Calculated properties

compound & symmetry & system & theory & remark & result & experiment \\
\hline
monoclinic Al4PAs2Sb & Pm & - & PET-MAD-S 1.6 (machine-learned potential) & - & atomic volume 23.8 Å³/atom & - \\
rock-salt NbN & - & - & HSEsol & - & calculated Eg 0.00 eV & band gap = 0 eV (δ, cubic, a metal, no gap) \\
LiNbO3-type SnMnO3 & - & at p = 2.5 GPa & rigid-ion Morse (force field) & - & atomic volume 11.6 Å³/atom & SnMnO3 (R-3) at ambient pressure: volume = 12.02 Å³/atom (diffraction) \\
rhombohedral VNbTaC2 & R3m & +1.5% [0001] uniaxial strain & r²SCAN & - & lattice parameter a 3.081 Å; c lattice constant 21.98 Å; density 9.614 g cm⁻³; average nearest-neighbor distance 2.147 Å; shortest Ta nearest-neighbour distance 2.148 Å; d_max from Ta to its first coordination shell 2.148 Å & - \\
orthorhombic GeSnO3 & Amm2 & - & PW91 & doubtful: it includes the strain energy of another functional's geometry & formation energy per atom -1.26 eV per atom & - \\
tetragonal BaO2 & I4/mmm & +2% [100] uniaxial strain & GGA-PBEsol & doubtful & mh* (harmonic average over directions) 2.603 m_e & - \\
rhombohedral LiAsO3 & R-3c & +1.5% biaxial strain parallel to (0001), zero out-of-plane strain & RPBE & - & effective mass of electrons 0.45 m_e & - \\
tetragonal Ga3P2Sb & I-4m2 & -4.5% biaxial strain parallel to (110), zero out-of-plane strain & GGA-PBE & - & strain energy 49.14 meV per atom; mean in-plane stress σ∥ (positive = tensile) -8.193 GPa & - \\
tetragonal SnHfO4 & I41/a & - & MACE-MPA-0 (machine-learned potential) & - & ΔE relative to P-4m2 -29.24 meV per atom & - \\
orthorhombic CrVC & P21212 & - & GGA-PBE & - & total magnetic moment per atom 0.00 Bohr magnetons per atom & - \\
trigonal Al4SeS3 & P3m1 & - & HSE06@PBE & - & calculated Eg 2.05 eV & - \\
GaIn3Te2Se2 & - & 2D slab & SCAN & doubtful & ionization potential (IP) 5.83 eV & - \\